Computed values

We ran PET-OMat-S (machine-learned potential) on Sb₂FeGaO₆ [R3] and found that its mean atomic volume is 13.4 Å³/atom.
When Y2O3 [R-3c] is calculated with LDA, the mean atomic volume is 13.8 Å³/atom. Experiment gives Y2O3 (Ia-3) a volume of 14.81 Å³/atom (diffraction).
We ran PET-OMAD-S (machine-learned potential) on TaN [P-62m] (biaxial ε∥ = +1%, (0001) plane) and found that its mean atomic volume is 11.4 Å³/atom. Experiment gives unstrained TaN (P-62m) a volume of 11.34 Å³/atom (diffraction).
We ran PBE on Li₂FeTe₂ [P-4m2] (remark: not the ground state) and found that its mean atomic volume is 25.8 Å³/atom.
We ran PBE on B27 FeB (biaxial ε∥ = -2.4%, (100) plane) and found that its mean atomic volume is 7.8 Å³/atom. In the lab, unstrained FeB (Pnma) shows a volume of 8.23 Å³/atom (300 K, diffraction).
We ran rev-vdW-DF2 on ordered GeS₀.₅Se₀.₅ [Pmn2₁] and found that its mean atomic volume is 22.3 Å³/atom.
We ran SevenNet-0 (machine-learned potential) on Ge2SeTe [Cm] (+1.5% uniaxial strain along [010]) and found that its mean atomic volume is 26.9 Å³/atom.
When Ni3PdIn2 [I4mm] is calculated with PBEsol, the mean atomic volume is 15.0 Å³/atom.
We ran Tersoff (force field) on alpha-cristobalite SiO₂ (4 GPa) and found that its mean atomic volume is 14.0 Å³/atom. Measurements on SiO2 (P41212) at ambient pressure find a volume of 14.27 Å³/atom (296 K, diffraction).
We ran PET-OMat-S (machine-learned potential) on BiVTe₄ [P2/m] (biaxial ε∥ = -3.6%, (001) plane) (remark: doubtful: it relaxed to a cell whose proportions differ from the given one's by over 8%) and found that its mean atomic volume is 29.6 Å³/atom.
When ZnCdTe2 [R3m] (+2.25% biaxial strain in the (0001) plane) is calculated with bond-order (force field), the mean atomic volume is 31.5 Å³/atom.
When ordered Hf₀.₂₅Ti₀.₇₅Si₂ [C222] (biaxial ε∥ = +1%, (001) plane) is calculated with PET-MAD-S 1.6 (machine-learned potential), the mean atomic volume is 14.7 Å³/atom.
When 1T-SnSSe (biaxial ε∥ = -1.6%, (0001) plane) is calculated with PBE+D3(BJ), the mean atomic volume is 23.6 Å³/atom.
When MnFeCoNi₉ [P4mm] is calculated with PBE, the mean atomic volume is 11.2 Å³/atom.
When ordered Si₂.₅Ge₀.₅N₄ [Pm] (+1.2% axial strain in the [010] direction) is calculated with PET-MAD-S 1.6 (machine-learned potential), the mean atomic volume is 10.8 Å³/atom.
When Li₂TaNbO₆ [C2] (biaxial ε∥ = +1%, (100) plane) is calculated with SevenNet-0 (machine-learned potential), the mean atomic volume is 12.7 Å³/atom.
When Pd₂Cu₃ [P4/mmm] is calculated with EAM (force field), the mean atomic volume is 13.4 Å³/atom.
When A15 V3Pb [Pm-3n] is calculated with PBEsol, the mean atomic volume is 15.2 Å³/atom. Measurements on it find a volume of 15.04 Å³/atom (diffraction).
We ran vdW-DF-cx on hcp Mg and found that its mean atomic volume is 22.9 Å³/atom. Measurements on it find a volume of 23.79 Å³/atom (diffraction).
When In₃Se₂S [Cm] (biaxial ε∥ = +1%, (100) plane) is calculated with PBE+D3(BJ), the mean atomic volume is 28.7 Å³/atom.
When ordered MoS₁.₂₅Se₀.₇₅ [Pm] (ordered Pm structure with 55% unlike-atom pairs) is calculated with GFN1-xTB (tight binding) (remark: doubtful: it relaxed to a cell whose proportions differ from the given one's by over 8%), the mean atomic volume is 18.7 Å³/atom.
We ran MACE-MPA-0 (machine-learned potential) on ScAlO₃ [R3c] (+1.2% axial strain in the [11-20] direction) and found that its mean atomic volume is 10.1 Å³/atom. In experiments on unstrained ScAlO3 (Pnma), the volume is 9.30 Å³/atom (283 K, diffraction).
When GaBNAs [P-6m2] (2 GPa) is calculated with r2SCAN+rVV10, the mean atomic volume is 16.1 Å³/atom.
When Y₄Cr₆Pt₇ [R-3m] is calculated with PBE, the mean atomic volume is 18.1 Å³/atom.
When SnPBr [P3m1] is calculated with PBE+D3(BJ), the mean atomic volume is 26.2 Å³/atom.
When PbGeSe₂ [P4/mmm] is calculated with PW91, the mean atomic volume is 26.7 Å³/atom.
When Pb3SnTe4 [P4/mmm] (+2.4% biaxial strain in the (001) plane) is calculated with GFN1-xTB (tight binding), the mean atomic volume is 30.4 Å³/atom.
When ordered Ti₀.₅Zr₀.₅O₂ [Cmmm] is calculated with SevenNet-0 (machine-learned potential), the mean atomic volume is 12.0 Å³/atom.
When LaCl3 [Fm-3m] is calculated with SCAN, the mean atomic volume is 22.4 Å³/atom.
We ran PW91 on ScAg₂ [I4/mmm] and found that its mean atomic volume is 18.8 Å³/atom.
When La₂InAl₂Sb [Imm2] (biaxial ε∥ = -3%, (001) plane) is calculated with r2SCAN, the mean atomic volume is 26.1 Å³/atom.
When TlNbSi2 [P63mc] is calculated with PBE, the mean atomic volume is 20.4 Å³/atom.